Simulation summary

## YMnGe in P4/nmm
PBEsol results
magnetic moment: 0.65 μB per atom

## EuZn2Ge2 in I4/mmm
r2SCAN results
magnetic moment: 1.40 μB per atom
experiment: saturation moment per atom = 1.32 μB (powder, in a saturating field, 2 K, magnetization at 5.5 T)

## RhCu3Pd2 in P4/mmm
PBEsol results
remark: doubtful
magnetic moment: 0.09 μB per atom

## (110) Zr5RuCo4 surface in P4/mmm, thickness t = 4.5 Å
HSE06 results
magnetic moment: 0.14 μB per atom

## TiCoAl in P-62m, (10-10) surface, 13.9 Å film
PBEsol results
magnetic moment: 0.01 μB per atom

## GdCu, (110) film, about 12 Å thick, with In for the outermost Cu
HSE06 results
magnetic moment: 3.82 μB per atom

## (11-20) Co4NiCu2 surface in R3m, thickness t = 3.7 Å
r2SCAN+rVV10 results
magnetic moment: 1.25 μB per atom

## CaMnCl6 in C2, sheet, 1 layer
rVV10 results
magnetic moment: 0.38 μB per atom